{"formula": "cotunnite-type calcium hydride", "xc": "LDA", "a-axis lattice constant [Å]": 5.718, "b-axis length [Å]": 3.481, "cell parameter along the c axis [Å]": 6.599, "measured": "a = 5.925, b = 3.581, c = 6.776 Å (diffraction, on the paper's own axes)"}
{"formula": "tetragonal K2Se6Sn2Zn", "sg": "P4/ncc", "xc": "r²SCANh", "a-axis lattice constant [Å]": 8.290, "cell parameter along the c axis [Å]": 19.669, "measured": "a = 8.151, c = 19.57 Å (293 K, diffraction)"}
{"formula": "monoclinic NaP2S6Sm", "sg": "P2_1/c", "xc": "PBE", "a-axis lattice constant [Å]": 12.006, "b-axis length [Å]": 7.419, "cell parameter along the c axis [Å]": 11.178, "β [degrees]": 112.57}
{"formula": "cubic GdPt2", "sg": "Fd-3m", "xc": "r²SCAN", "a-axis lattice constant [Å]": 7.676, "measured": "a = 7.637 Å (MgCu2 type)"}
{"formula": "monoclinic BiGeRbS4", "sg": "P2_1/c", "xc": "optB88-vdW", "a-axis lattice constant [Å]": 6.635, "b-axis length [Å]": 6.823, "cell parameter along the c axis [Å]": 17.822, "β [degrees]": 108.35}
{"formula": "alpha-beryllium oxide", "xc": "PBE", "a-axis lattice constant [Å]": 2.712, "cell parameter along the c axis [Å]": 4.404, "measured": "a = 2.698, c = 4.379 Å (wurtzite)"}
{"formula": "CaC2-type lanthanum dicarbide", "xc": "rev-vdW-DF2", "a-axis lattice constant [Å]": 3.920, "cell parameter along the c axis [Å]": 6.562, "measured": "a = 3.934, c = 6.572 Å (CaC2 type, 297 K, neutron diffraction)"}
{"formula": "RhGa3", "sg": "P42/mnm", "xc": "HSE06", "a-axis lattice constant [Å]": 6.486, "cell parameter along the c axis [Å]": 6.594, "measured": "a = 6.481, c = 6.527 Å (powder XRD)"}
{"formula": "rutile-type iridium oxide", "xc": "revPBE+D3", "a-axis lattice constant [Å]": 4.503, "cell parameter along the c axis [Å]": 3.173, "measured": "a = 4.49, c = 3.14 Å (rutile)"}
{"formula": "RbSb", "sg": "P212121", "xc": "r²SCAN0", "a-axis lattice constant [Å]": 7.187, "b-axis length [Å]": 7.409, "cell parameter along the c axis [Å]": 12.872, "measured": "a = 7.197, b = 7.315, c = 12.815 Å (diffraction, on the paper's own axes)"}
{"formula": "alpha-AlCe3", "xc": "r²SCAN", "a-axis lattice constant [Å]": 6.771, "cell parameter along the c axis [Å]": 5.338, "measured": "a = 7.05, c = 5.462 Å (α, A3)"}
{"formula": "WOCl4", "sg": "I4", "xc": "PBEsol", "a-axis lattice constant [Å]": 8.822, "cell parameter along the c axis [Å]": 3.883, "measured": "a = 8.463, c = 3.989 Å (tetragonal, X-ray powder diffraction)"}
{"formula": "chalcopyrite lithium gallium telluride", "sg": "I-42d", "xc": "PBE+D3", "a-axis lattice constant [Å]": 6.259, "cell parameter along the c axis [Å]": 11.809, "measured": "a = 6.338, c = 11.701 Å (chalcopyrite, 300 K, powder XRD)"}
{"formula": "2-manganese tetraphosphide", "xc": "HSEsol", "a-axis lattice constant [Å]": 5.036, "b-axis length [Å]": 5.739, "cell parameter along the c axis [Å]": 5.784, "angle between the b and c axes [degrees]": 107.45, "β [degrees]": 115.94, "unit cell angle ∠(a, b) [degrees]": 93.88, "measured": "a = 5.861, b = 5.104, c = 5.836 Å (diffraction, on the paper's own axes)"}
{"formula": "CsTi3Bi5", "sg": "P6/mmm", "xc": "r²SCAN0", "a-axis lattice constant [Å]": 5.764, "cell parameter along the c axis [Å]": 9.743}
{"formula": "1T-platinum disulfide", "xc": "r²SCAN", "a-axis lattice constant [Å]": 3.547, "cell parameter along the c axis [Å]": 5.610, "measured": "a = 3.54, c = 5.02 Å (CdI2 type (C6))"}
{"formula": "cubic rubidium borohydride", "sg": "F-43m", "xc": "PBEsol", "a-axis lattice constant [Å]": 6.853}
{"formula": "orthorhombic Ba2In2Se5", "sg": "Pbca", "xc": "r²SCAN", "a-axis lattice constant [Å]": 12.372, "b-axis length [Å]": 13.794, "measured": "a = 12.225, b = 13.657, c = 13.182 Å (diffraction, on the paper's own axes)"}
{"formula": "cubic tantalum carbide", "xc": "RPBE", "a-axis lattice constant [Å]": 4.495, "measured": "a = 4.455 Å (B1 (NaCl), MC_x)"}
{"formula": "Heusler Co2GaTi", "xc": "PBE", "a-axis lattice constant [Å]": 5.834, "measured": "a = 5.85 Å (Heusler)"}
{"formula": "AsI3", "sg": "R-3", "xc": "vdW-DF-cx", "remark": "it relaxed far from the starting structure", "a-axis lattice constant [Å]": 7.064, "cell parameter along the c axis [Å]": 19.993, "measured": "a = 7.187, c = 21.39 Å (BiI3 type, rhombohedral, hexagonal axes)"}
{"formula": "hexagonal CuDyGe", "sg": "P6_3mc", "xc": "rev-vdW-DF2", "a-axis lattice constant [Å]": 4.238, "cell parameter along the c axis [Å]": 7.173, "measured": "a = 4.231, c = 7.179 Å (polycrystal, 300 K, powder XRD)"}
{"formula": "monoclinic Hg3Se4Tl2", "sg": "C2/c", "xc": "HSE06+D3", "a-axis lattice constant [Å]": 11.805, "b-axis length [Å]": 6.933, "cell parameter along the c axis [Å]": 13.033, "β [degrees]": 116.18}
{"formula": "cubic barium zirconate", "sg": "Pm-3m", "xc": "optB88-vdW", "a-axis lattice constant [Å]": 4.216, "measured": "a = 4.193 Å (cubic perovskite)"}
{"formula": "monoclinic dicopper tin trisulfide", "xc": "PBE", "a-axis lattice constant [Å]": 6.708, "b-axis length [Å]": 11.618, "cell parameter along the c axis [Å]": 6.737, "β [degrees]": 109.70, "measured": "a = 6.653, b = 11.537, c = 6.665 Å (single crystal, single-crystal X-ray diffraction, on the paper's own axes)"}
{"formula": "monoclinic CdCuO6Se2", "sg": "P2_1/c", "xc": "revPBE+D3", "a-axis lattice constant [Å]": 7.597, "b-axis length [Å]": 10.450, "cell parameter along the c axis [Å]": 7.234, "β [degrees]": 94.06}
{"formula": "monoclinic thallium gallium diselenide", "xc": "revTPSS", "a-axis lattice constant [Å]": 10.802, "b-axis length [Å]": 10.803, "cell parameter along the c axis [Å]": 15.758, "β [degrees]": 99.96, "measured": "a = 10.772, b = 10.771, c = 15.636 Å (monoclinic layered, literature crystal structure, on the paper's own axes)"}
{"formula": "ThCr2Si2-type As2BaPd2", "sg": "I4/mmm", "xc": "BLYP", "a-axis lattice constant [Å]": 4.591, "cell parameter along the c axis [Å]": 11.498, "measured": "a = 4.486, c = 10.315 Å (high-temperature form, ThCr2Si2 type)"}
{"formula": "alpha-molybdenum disilicide", "xc": "revPBE", "a-axis lattice constant [Å]": 3.227, "cell parameter along the c axis [Å]": 7.896, "measured": "a = 3.211, c = 7.825 Å (C11b)"}
{"formula": "wurtzite magnesium telluride", "xc": "PBEsol", "a-axis lattice constant [Å]": 4.576, "cell parameter along the c axis [Å]": 7.399, "measured": "a = 4.54, c = 7.395 Å"}
{"formula": "orthorhombic S3TaTl", "sg": "Pnma", "xc": "optB86b-vdW", "a-axis lattice constant [Å]": 9.208, "b-axis length [Å]": 3.497, "cell parameter along the c axis [Å]": 14.285, "measured": "a = 9.228, b = 3.503, c = 14.209 Å (diffraction, on the paper's own axes)"}
{"formula": "t-selenium", "xc": "PBE+D3", "a-axis lattice constant [Å]": 4.068, "cell parameter along the c axis [Å]": 5.128, "measured": "a = 4.35, c = 4.96 Å (A8)"}